DFT results

Compound & Symmetry & Case & Method & Formation energy per atom [eV per atom] & lab value \\
\hline
MnP-type PtGe & Pnma & - & r2SCAN & -0.47 & formation enthalpy = -91 kJ/mol (by direct synthesis calorimetry) \\
AuWSe$_3$ & P$\bar{1}$ & - & r2SCAN+rVV10 & -0.36 & - \\
Mn$_2$CuGa & P4/mmm & - & r2SCAN & -0.10 & - \\
ScCr$_2$N$_2$ & R$\bar{3}$m & non-spin-polarized & r2SCAN & -0.82 & - \\
TmCuZnAs$_2$ & P3m1 & - & r2SCAN & -0.80 & - \\
Cu$_2$Ni$_2$O$_5$ & C2/m & - & r2SCAN+U & -0.86 & - \\
ZnSn$_2$SiO$_5$ & P2$_1$/c & - & r2SCAN+rVV10 & -1.95 & - \\
Mg$_2$Nb$_3$W$_5$ & P4/nmm & - & r2SCAN & -0.03 & - \\